Computed values

* MgCdSSe [P3m1, no. 156]: PBEsol mean atomic volume 25.4 Å3/atom
* dysprosium iridium boride DyIr₃B₂ [P6/mmm]: PET-OMat-S (machine-learned potential) mean atomic volume 13.5 Å3/atom
* Pt [Fm$\bar{3}$m, no. 225]: PET-OMat-S (machine-learned potential) mean atomic volume 15.6 Å3/atom [experiment: volume 15.08 Å³/atom (diffraction)]
* Cd$_{4}$S$_{2}$TeSe [I$\bar{4}$2m, no. 121]: PET-OMAD-S (machine-learned potential) mean atomic volume 27.7 Å3/atom
* PdPtAu2 [P-6m2], 3 + 3 superlattice: PBEsol mean atomic volume 15.9 Å3/atom
* Au$_{3}$Pd$_{3}$Ir$_{4}$ [Pmmn, no. 59], periodic 2/2 multilayer: MACE-MPA-0 (machine-learned potential) mean atomic volume 15.6 Å3/atom
* CrW$_{2}$NbAsP [P4mm, no. 99], periodic 1/1 multilayer: PET-OMat-S (machine-learned potential) mean atomic volume 15.1 Å3/atom
* ordered W₀.₅Mo₀.₅PSb [Cm]: PBEsol mean atomic volume 17.8 Å3/atom
* WVSi$_{2}$C$_{4}$ [P3m1, no. 156], periodic 1/1 multilayer: PET-MAD-S 1.6 (machine-learned potential) mean atomic volume 11.2 Å3/atom
* Zn$_{2}$Mg$_{2}$S$_{3}$Se [Cm, no. 8], periodic 2/2 multilayer: PBE mean atomic volume 22.5 Å3/atom
* Mo$_{2}$SrBaO$_{6}$ [P4/mmm, no. 123]: PBE mean atomic volume 13.3 Å3/atom
* Sn$_{2}$Pd$_{2}$Ni$_{2}$AuAg [P3m1, no. 156], periodic 2/2 multilayer: PET-OMat-S (machine-learned potential) mean atomic volume 18.8 Å3/atom